delafossite LaCuO2 by optPBE-vdW (remark: without LO-TO splitting) → highest zone-center phonon 617 cm-1 [measured: highest zone-centre phonon 652 cm⁻¹ (3-layer polytype, powder, Raman)]
tetragonal IrPtSn4 (P4/mmm), -0.8% biaxial strain in the (001) plane by PET-OMat-S (machine-learned potential) (remark: without LO-TO splitting) → highest zone-center phonon 166 cm-1
orthorhombic Ta3PtB4 (Pmmm) by DFT (PBEsol) (remark: without LO-TO splitting) → highest zone-center phonon 743 cm-1
L10 VIr (P4/mmm), -0.5% biaxial strain in the (100) plane by MACE-MPA-0 (machine-learned potential) (remark: without LO-TO splitting) → highest zone-center phonon 225 cm-1